Calculated properties

SrCaO2 (space group No. 166), 2:2 superlattice / MACE-MPA-0+D3(BJ) (machine-learned potential) / V/N: 15 Å^3/atom
TaNbCo (space group P4/nbm), 2 + 2 superlattice / DFT-r2SCAN / V/N: 15 Å^3/atom
cubic CaGeO3 perovskite (space group Pm-3m) / DFT-HSE06 / V/N: 10 Å^3/atom [experimental value: CaGeO3 (Pnma): volume 10.32 Å³/atom (diffraction)]
D0a Cu3Al / EAM (force field) (remark: doubtful: it relaxed to a cell whose proportions differ from the given one's by over 8%) / V/N: 13 Å^3/atom
CsCl-type VRu / DFT (LDA) / V/N: 13 Å^3/atom [experimental value: volume 13.50 Å³/atom (diffraction)]
Zr4SiGe (space group P4/mbm), 2 + 2 superlattice / DFT-PBEsol / V/N: 19 Å^3/atom
CrMoAs4 (space group P-6m2), 1 + 1 superlattice / DFT (LDA) / V/N: 17 Å^3/atom
FeRhPt (space group No. 107) / DFT-r2SCAN (remark: not the ground state; doubtful) / V/N: 14 Å^3/atom
LaFe2Sn2 (space group No. 139) / SevenNet-l3i5 (machine-learned potential) / V/N: 22 Å^3/atom
Yb2PdPtSb2 (space group No. 115), 1:1 superlattice / LAK / V/N: 25 Å^3/atom
AlB2 (space group P6/mmm) / DFT-PBEsol / V/N: 8 Å^3/atom
In2Ga2P2AsSb (space group No. 5), 1:1 superlattice / DFT-r2SCAN / V/N: 26 Å^3/atom
Rb2Pt3Se2S2 (space group No. 65), 2:2 superlattice / DFT-PBEsol / V/N: 26 Å^3/atom
Ti2ZnN (space group No. 166) / PET-OMAD-S (machine-learned potential) / V/N: 13 Å^3/atom
CuIn2AsS2 (space group No. 119) / DFT-r2SCAN / V/N: 24 Å^3/atom
Cs3RbK2BiAs (space group No. 156), 2:2 superlattice / PET-OMAD-S (machine-learned potential) / V/N: 46 Å^3/atom
Pb2CdS3 (space group No. 71) / DFT-r2SCAN / V/N: 25 Å^3/atom
Ir3Si2 (space group No. 164) / PET-OMat-S (machine-learned potential) / V/N: 14 Å^3/atom
CrMoB (space group No. 125), 2:2 superlattice / DFT-r2SCAN / V/N: 11 Å^3/atom
HfTaSi (space group No. 46) / DFT-r2SCAN / V/N: 17 Å^3/atom
Ca4Pt4ZnCd (space group No. 47), 1:1 superlattice / DFT-HSE06 / V/N: 22 Å^3/atom
Hg3ZnSe2Te2 (space group No. 156) / WC / V/N: 30 Å^3/atom
TaTi (space group No. 51), 2:2 superlattice / DFT-PBEsol / V/N: 17 Å^3/atom
MgLuAu2Zn2 (space group No. 164) / DFT-PBEsol / V/N: 18 Å^3/atom